We ran r2SCAN meta-GGA on Ba4PtO6 [R-3c] and found that its bulk modulus B is 86 GPa.

When MgWO4 [C2/c] is calculated with r2SCAN meta-GGA, the slope of E_g versus pressure is -16.6 meV/GPa, the calculated derivative of the band gap with respect to ln V is 1.26 eV, the calculated hydrostatic deformation potential of the lowest direct gap (dE/d ln V) is 1.31 eV and the bulk modulus is 75.9 GPa. Experiment gives MgWO4 (P2/c) a bulk modulus of 144 GPa (single crystal, high-pressure single-crystal diffraction of Macavei and Schulz). Experiment gives MgWO4 (wolframite, P2/c) a pressure slope of the gap of 13 meV/GPa (single crystal, direct gap, approximate slope, up to 10 GPa, optical absorption).

When Ti2Pd3 [C2/m, No. 12] is calculated with r2SCAN meta-GGA, the stiffness matrix element C11 is 224 GPa, the stiffness matrix element C12 is 141 GPa, the stiffness matrix element C13 is 124 GPa, the stiffness matrix element C22 is 194 GPa, the stiffness matrix element C23 is 165 GPa and the stiffness matrix element C33 is 241 GPa.

When Y2ZnMnO6 [P21/c, No. 14] is calculated with r2SCAN+U, the Pugh ratio (K/G) is 2.27, the longitudinal acoustic velocity is 7.10 km s⁻¹, the transverse wave speed c_T is 3.74 km s⁻¹, the average speed of sound is 4.18 km s⁻¹, the θ_Debye is 560 K and the lower limit of lattice thermal conductivity is 1.6 W/(m K).

We ran r2SCAN+rVV10 shifted to the HSE06 gap on Ca2MgBi2 [Ibam, No. 72] and found that its calculated absorption onset relative to the band gap is 0.34 eV, its direct absorption onset at α = 10 μm⁻¹ is 2.12 eV, its α at 589 nm (direct transitions only) is 9.4 per μm and its photovoltaic efficiency limit of a 0.5 μm film from direct optical transitions is 23.2 %.

We ran r2SCAN meta-GGA on CdIn2TiO6 [R3, No. 146] and found that its calculated bandgap is 2.6 eV.

When YIrZn [P-62m, No. 189] is calculated with r2SCAN meta-GGA, the PDOS(E_F) of yttrium 4d orbitals per eV per atom of Y is 0.52, the PDOS(E_F) of iridium 5d orbitals per eV per atom of Ir is 0.32 and the PDOS(E_F) of zinc 3d orbitals per eV per atom of Zn is 0.010.

When RuRh2Zn [P4/mmm, No. 123] is calculated with r2SCAN meta-GGA, the cell volume per atom is 14 Å3/atom.

When V2PdC [P63/mmc] is calculated with r2SCAN meta-GGA, the V 3d electron count per atom (filled states) is 3.8, the occupied V 3d band centre relative to E_F is -2.62 eV, the Pd 4d electron count per atom (filled states) is 9.2, the occupied Pd 4d band centre relative to E_F is -3.42 eV, the C 2p electron count per atom (filled states) is 3.3 and the occupied C 2p band centre relative to E_F is -4.72 eV.

We ran r2SCAN+rVV10 on NbSe3 [P21/m] and found that its average QTAIM charge of Nb is 1.68 e and its average QTAIM charge of Se is -0.56 e.

When Rh5Cu2SiB2 [P4/mbm, No. 127] is calculated with r2SCAN meta-GGA, the ratio of absorption cross-section to particle volume for a small sphere suspended in water at wavelengths of 400 to 700 nm is 16 μm²/μm³ and the ratio of absorption cross-section to particle volume for a small sphere suspended in water at wavelengths of 700 to 1350 nm is 6.6 μm²/μm³.

We ran HSE06 hybrid DFT on rocksalt DyAs (remark: 4f levels left out) and found that its calculated bandgap is 0.0 eV.

When ThCr2Si2-type HoIr2Si2 is calculated with r2SCAN meta-GGA, the interband ε_2 at 0.5 eV is 20, the interband ε_2 at 0.75 eV is 23, the interband ε_2 at 1 eV is 23, the interband ε_2 at 1.25 eV is 27, the interband ε_2 at 1.5 eV is 18 and the interband ε_2 at 2 eV is 15.

We ran HSE06 hybrid DFT on CsPb2MoF8 [P-1, No. 2] and found that its calculated bandgap is 3.3 eV.

When Sc6Al2CO [Fm-3m, No. 225] is calculated with r2SCAN meta-GGA, the unscreened Drude plasma energy is 3.02 eV, the lowest plasmon frequency is 0.64 eV, the interband transition threshold is 0.85 eV, the optical transparency window width ΔE above the plasmon is 0.21 eV, the solar energy absorption of an opaque layer is 52 % and the fraction of daylight transmitted by a 10-nm-thick film is 18 %.

We ran r2SCAN+rVV10 on CaGaNpCl6 [P-31c] and found that its total magnetic moment per atom is 0.4 μB/atom.

When MgZrIrPt [F-43m, No. 216] is calculated with r2SCAN meta-GGA, the interband ε_2 at 3 eV is 13 and the interband ε_2 at 5 eV is 12.

We ran r2SCAN meta-GGA on VCrPd14 [P4/mmm, No. 123] and found that its cell volume per atom is 15 Å3/atom.

We ran r2SCAN meta-GGA on Sc2NiAl4Si2 [I4/mmm, No. 139] and found that its interband ε_2 at 3 eV is 18 and its interband ε_2 at 5 eV is 11.

When Sc6Au2CO [Fm-3m, No. 225] is calculated with r2SCAN meta-GGA, the shortest Sc–C bond length is 2.19 Å, the shortest Sc–O bond length is 2.22 Å and the shortest Sc–Au bond length is 3.12 Å.

When CsCdP [P4/nmm, No. 129] is calculated with r2SCAN with spin–orbit coupling, the valence-band spin splitting is 0.00 meV, the valence-band spin-splitting coefficient α is 0.00 eV Å, the conduction band spin-splitting energy is 0.00 meV and the conduction-band spin-splitting coefficient α is 0.00 eV Å.

We ran r2SCAN meta-GGA on Au4Al3Sn [Pmm2] and found that its intraband plasma frequency is 6.74 eV, its RMS Fermi velocity is 10.7 ×10⁵ m/s, its product of resistivity and mean free path is 12.2 ×10⁻¹⁶ Ω m², its minimum plasma energy ħω_p is 5.12 eV, its maximum Drude plasma frequency is 7.53 eV and its resistivity scaling figure of merit ρλ for the best axis is 10.2 ×10⁻¹⁶ Ω m².

When Y3Co2Al5 [P4/mbm] is calculated with r2SCAN meta-GGA (remark: With all its spins parallel, the crystal lies 12 meV per spin above this order in r2SCAN, which is far less than in the model. So its spins don't follow the model, and none of these values can be relied on), the mean atomic spin moment of cobalt including its induced spin density is 0.51 Bohr magnetons.

We ran r2SCAN meta-GGA on BaCu2S2 [Pnma] and found that its electronic band gap at the r2SCAN level without SOC is 1.33 eV. Measurements on BaCu2S2 (Pnma) find a band gap of 2.3 eV (α).